Co1 Mg1 Ni3 O8 (R-3m, rhombohedral), (11-20) plane strained biaxially by +3% by HISS → theoretical band gap 0.00 eV
Cu4 Pt3 Sn1 (C2/m, monoclinic), in the Pt3Pd4Sn lattice by DFT (LDA) → theoretical band gap 0.00 eV
Mg3 Se2 Te1 (Immm, orthorhombic), (010) plane strained biaxially by +1% by WC → theoretical band gap 0.85 eV
ordered Mg0.8Hg0.2S (R-3m, rhombohedral) by DFT (r2SCAN) → theoretical band gap 1.24 eV
Mo4 S2 Se5 Te1 (P3m1, trigonal) by GFN1-xTB (tight binding) (remark: doubtful: it relaxed to a cell whose proportions differ from the given one's by over 8%) → theoretical band gap 0.29 eV
B1 TlCl, (110) plane strained biaxially by -1% by DD-r2SCANH → theoretical band gap 3.53 eV; vs lab value: unstrained TlCl (Pm-3m): band gap 3.22 eV (indirect)
Cd2 S1 Se1 Te6 Zn6 (Cm, monoclinic) by evGW0@r2SCAN → theoretical band gap 1.91 eV
VSn2PtSe8 (P3m1) by r2SCAN+rVV10 → theoretical band gap 0.00 eV
Sn3TaTeSe7 (Pm) by HISS → theoretical band gap 0.00 eV
As2 Mg6 Mn1 (P-62m, hexagonal), ε_[0001] = +0.75%, uniaxial by DFT (LDA) → theoretical band gap 0.00 eV
MoRh6Ga (P4/mmm), -1.2% uniaxial strain along [100] by hybrid DFT (HSE06) → theoretical band gap 0.00 eV
Cu1 P1 S3 (P42/mnm, tetragonal), under an applied pressure of 3 GPa by DFT (r2SCAN) → theoretical band gap 1.33 eV; vs lab value: Cu1 P1 S3 (P42/mnm) at ambient pressure: band gap 2.2 eV (298 K, UV-vis diffuse reflectance)
Cd1 Hg1 Se1 Te4 Zn3 (Pm, monoclinic), ε_[010] = +1.5%, uniaxial by HSEsol → theoretical band gap 0.65 eV
Bi2 O9 Si3 (P63/m, hexagonal) by BLYP → theoretical band gap 3.68 eV
ordered Ta3W0.5Mo0.5 (I4/mmm, tetragonal), (110) plane strained biaxially by +0.5% by DFT (r2SCAN) → theoretical band gap 0.00 eV
Bi2 N2 O1 S1 Th4 (C222, orthorhombic) by DFT (PBEsol) (remark: doubtful: the gap is so narrow that the bands may be crossed or inverted) → theoretical band gap 0.13 eV
Ga1 Mn1 Rh2 (Fm-3m, cubic), ↑↑↓↓ by DFT (r2SCAN) → theoretical band gap 0.00 eV
Cd1 Li2 S1 Te1 (P3m1, trigonal), biaxially strained by +4.5% in the (0001) plane, cell otherwise fixed by hybrid DFT (HSE06) → theoretical band gap 2.31 eV
Ti6Nb3FeRu2 (Cmmm), -1.5% uniaxial strain along [100] by DFT (r2SCAN) → theoretical band gap 0.00 eV
Ba2 Br2 F1 H1 (P-4m2, tetragonal) by r2SCANh → theoretical band gap 4.95 eV
TiNiAl (P63/mmc), on the lattice of TiPdAl by DFT (LDA) → theoretical band gap 0.00 eV
CH3N3O2Se (P-1, triclinic) by r2SCAN+D4 → theoretical band gap 3.86 eV
Na2 Se3 Si1 (Cmc21, orthorhombic), (001) plane strained biaxially by +1% by M08-HX → theoretical band gap 5.02 eV
NaMnPO5 (P-1), +3% shear strain between [001] and [010] by hybrid DFT (HSE06) → theoretical band gap 2.37 eV
Cd1 Mo1 Pt2 (P4/mmm, tetragonal) by PBEsol+DMFT → theoretical band gap 0.00 eV
Bi1 La1 Te1 (P4/nmm, tetragonal) by vdW-DF-cx → theoretical band gap 0.00 eV
calomel (HgCl) by HSEsol → theoretical band gap 3.61 eV; vs lab value: band gap 3.5 eV
Ir1 Nb4 Ti5 (P4/mmm, tetragonal), in the Ti5Mo4Ir lattice by DFT (PBEsol) → theoretical band gap 0.00 eV
triclinic double perovskite Sr2MgMoO6 by PBE0 → theoretical band gap 4.33 eV; vs lab value: optical gap 2.7 eV (at room temperature, from the onset of optical absorption)
Al1 Mn1 Ni6 (P4/mmm, tetragonal) by r2SCAN+SOC → theoretical band gap 0.00 eV
Ca2LuNi7P3 (I-4m2) by DFT (PBEsol) → theoretical band gap 0.00 eV
Cs3NaTe4 (Immm) by DFT (r2SCAN) → theoretical band gap 0.51 eV